At the r²SCAN level, CoSrN [P42/mmc, no. 131] shows an E_f of -0.6 eV atom⁻¹.
At the r2SCAN+rVV10 level, LiAg2Al [Fm-3m] shows an E_f of -0.2 eV atom⁻¹.
At the r2SCAN+U level, NiGeTeO6 [P-31c, no. 163] shows an E_f of -1.4 eV atom⁻¹.
According to r2SCAN+rVV10, RhBi7Br8 [P21/c, no. 14] has an E_f of -0.6 eV atom⁻¹.
According to r2SCAN+rVV10, Cu3TaTe4 [P-43m] has an E_f of -0.3 eV atom⁻¹.
According to r2SCANh, Ca8Ti8Te7SeO48 [P312] has an E_f of -2.4 eV atom⁻¹.
At the r²SCAN level, Ag2ZnIn2S5 [Cm] shows an E_f of -0.6 eV atom⁻¹.
According to r²SCAN, InCu3O6 [C2/m, no. 12] has an E_f of -0.8 eV atom⁻¹.
According to r2SCAN+rVV10, Rb2Zn3S4 [Ibam] has an E_f of -1.2 eV atom⁻¹.
At the r²SCAN level, La4Ni3Ru [Pmm2] shows an E_f of -0.2 eV atom⁻¹.
At the r²SCAN level, Ga8Ti12N3 [R32, no. 155] (no spin) shows an E_f of -0.9 eV atom⁻¹.
At the r²SCAN level, BiBr3 [Pnma, no. 62] (no spin) shows an E_f of -0.8 eV atom⁻¹. As measured, BiBr3 (P21/c) has a formation enthalpy of -276 kJ/mol, or -0.715 eV per atom (at 298 K).
At the r2SCANh level, W16Sc16PN47 [P1, no. 1] shows an E_f of -1.1 eV atom⁻¹.
At the r²SCAN level, CaTi11B24 [R-3m] shows an E_f of -1.0 eV atom⁻¹.
At the r²SCAN level, alpha-ZrSi shows an E_f of -1.0 eV atom⁻¹. Measurements on ZrSi (Pnma) find a formation enthalpy of -37 kcal/mol (FeB type, 298 K).
At the r²SCAN level, Ga2S3 [C2/c, no. 15] shows an E_f of -0.8 eV atom⁻¹. In experiments on Ga2S3 (Cc), the formation enthalpy is -516.3 kJ/mol (298 K).
At the optB86b-vdW level, gray As [R-3m] shows an E_f of 0.0 eV atom⁻¹. In experiments on As (γ yellow), the formation enthalpy is 3.53 kcal/mol (298 K).
According to r2SCAN+rVV10, AgCu2Y6 [P-62m, no. 189] has an E_f of -0.1 eV atom⁻¹.
At the r²SCAN level, SnTl2Se4 [Ama2, no. 40] shows an E_f of -0.4 eV atom⁻¹.
At the r²SCAN level, InAcSr [P63/mmc, no. 194] shows an E_f of -0.5 eV atom⁻¹.
At the r²SCAN level, HfGe [Cmcm, no. 63] shows an E_f of -0.7 eV atom⁻¹.
According to HSEsol, Zn8Ge8Sb15Te [C2, no. 5] has an E_f of 0.0 eV atom⁻¹.
At the r2SCAN+rVV10 level, Ca2AuN [Cmcm] shows an E_f of -0.9 eV atom⁻¹.
At the r2SCAN+rVV10 level, FeNbSb [F-43m, no. 216] shows an E_f of -0.3 eV atom⁻¹.
According to r²SCAN, AlZnTmGe2 [P3m1, no. 156] has an E_f of -0.5 eV atom⁻¹.
According to HSE06, Mg2In2Se2S3 [P-3m1] has an E_f of -1.1 eV atom⁻¹.
At the HSE06+D3 level, CdGaPS [R3m] shows an E_f of -0.6 eV atom⁻¹.
At the HSEsol level, Ta3YN6 [P21/m, no. 11] shows an E_f of -1.4 eV atom⁻¹.
According to r2SCAN+rVV10, MnYRbTe3 [Cmcm, no. 63] has an E_f of -1.3 eV atom⁻¹.
According to r²SCAN, IrCuO4 [Cmmm, no. 65] has an E_f of -0.7 eV atom⁻¹.
At the r2SCAN+rVV10 level, Ga2Ca2S5 [P-3m1, no. 164] shows an E_f of -1.5 eV atom⁻¹.
At the r²SCAN level, Co24OS32 [Cm, no. 8] (no spin) shows an E_f of -0.5 eV atom⁻¹.